Calculated properties

Calculations on divanadium nitride (P-3m1) with PET-MAD-S 1.6 (machine-learned potential) yield a volume per atom of 10.3 A^3/atom.
Measurements on ZrO2 (monoclinic, P21/c) find a smallest direct gap of 5.3 eV (electron energy loss spectroscopy). With HSE06@PBE, we obtain for rutile-type zirconia a computed direct band gap of 5.537 eV.
With PBE+U, we obtain for Ba<sub>5</sub>Cr<sub>5</sub>O<sub>14</sub> (C2/m) a volume per atom of 14.7 A^3/atom.
With HSE06, we obtain for Y<sub>3</sub>NiAlS<sub>7</sub> (P6<sub>3</sub>) (FM state) a largest local magnetic moment (spin contribution) of 1.478 μ_B.
Calculations on Pt2SnSi (Pmn21) (-1% biaxial strain in the (001) plane) with PBEsol yield a D(E) averaged from about 0.2 eV below to about 0.2 eV above E<sub>F</sub> of 0.275 states/eV per atom and a mean in-plane stress σ<sub>∥</sub> (positive = tensile) of -2.466 GPa.
With PBEsol, we obtain for Al<sub>4</sub>PAsSb<sub>2</sub> (Cm) (ε<sub>biax</sub> = +1% in the (100) plane) a volume per atom of 25.7 A^3/atom.
Calculations on TaVCN (P4/mmm) with PET-OMat-S (machine-learned potential) yield a Voigt–Reuss–Hill shear modulus of 169.6 GPa, an E<sub>VRH</sub> of 424.1 GPa, a single-crystal elastic constant C11 of 471.2 GPa, a single-crystal elastic constant C12 of 225.4 GPa, a single-crystal elastic constant C13 of 121.2 GPa and a single-crystal elastic constant C33 of 673.1 GPa.
With PBEsol, we obtain for Hf2TiNbN4 (Pmmm) (-1% biaxial strain in the (100) plane) a d<sub>max</sub> from N to its first coordination shell of 2.249 angstrom and a lattice strain perpendicular to the (100) planes of 0.800 %.
Calculations on Zr8Al4CN3 (P-3m1) with PET-OMat-S (machine-learned potential) (remark: without LO-TO splitting) yield a highest Γ-point phonon frequency of 580 cm⁻¹.
With PBE, we obtain for a sheet of GaGe2SbS5 (remark: doubtful) an ionization potential (IP) of 5.17 eV.
Calculations on Sn3Ge4Si3 (Cm) (+1.6% biaxial strain in the (100) plane) with PBE yield a volume per atom of 26.8 A^3/atom.
Calculations on CsYGa<sub>4</sub>H<sub>4</sub> (P2/m) with PBEsol yield an average Y-site bond length (6 nearest neighbors) of 2.329 angstrom.
With GFN1-xTB (tight binding), we obtain for SnSi4C5 (P3m1) (-3% uniaxial strain along [1-100], other dimensions held) (remark: doubtful) a m<sub>e</sub>* of 0.68 m_e.
With LDA, we obtain for Sb<sub>4</sub>S<sub>3</sub>Te<sub>3</sub> (C2/m) (uniaxially strained by -1.2% along [001]) a strain energy per atom of 0.716 meV per atom and a uniaxial stress σ (positive in tension) of -0.682 GPa.
With PBEsol, we obtain for Hg<sub>4</sub>SnSe<sub>4</sub>Te (R3m) a ΔH<sub>f</sub> of -0.29 eV/atom.
Measurements on ZnO (P63mc) find a volume of 11.90 Å³/atom (293 K, diffraction). Calculations on wurtzite zinc oxide with PBE+D3(BJ) yield a volume per atom of 12.1 A^3/atom.